## YIn2Ga2N5 (Imm2)
r²SCAN results
volume: 14.3 Å³ per atom

## AgPdScZn (F-43m)
LAK results
volume: 17.7 Å³ per atom

## AsNO (Cc)
N12 results
volume: 15.3 Å³ per atom

## RbSr2O6I (R-3)
r2SCAN+D4 results
volume: 16.3 Å³ per atom

## AlAs3Ga2 (P3m1)
GGA-PBEsol results
volume: 22.7 Å³ per atom

## HgTe3Zn2 (Imm2)
LDA results
volume: 29.3 Å³ per atom

## S2Se3Zn5 (Imm2)
PBEsol+D3 results
volume: 21.0 Å³ per atom

## Ge3SiTa4Ti4 (Amm2)
r²SCAN results
volume: 16.9 Å³ per atom

## AlPd2Y (P63/mmc), external pressure of 12 GPa
r²SCAN results
volume: 17.1 Å³ per atom

## WC-type zirconium monotelluride, +0.8% equibiaxial strain in (10-10)
HSE results
volume: 23.9 Å³ per atom
measured: unstrained ZrTe (P-6m2): volume = 23.68 Å³/atom (diffraction)

## Cu2CdGeS3Te (Cm)
PET-OMat-S (machine-learned potential) results
volume: 22.3 Å³ per atom

## H5IrSr2 (I4mm), uniaxial [001] strain of +2.4%
PBEsol+D3(BJ) results
volume: 13.0 Å³ per atom

## Ba6GeO8 (Fm-3m)
rigid-ion Morse (force field) results
volume: 20.2 Å³ per atom

## PSiTl (R3m)
GGA-PBEsol results
volume: 24.4 Å³ per atom

## AuZnIn2 (P63/mmc)
HSE results
volume: 22.3 Å³ per atom

## BBrMg2N2 (C2/c)
HSE results
volume: 15.5 Å³ per atom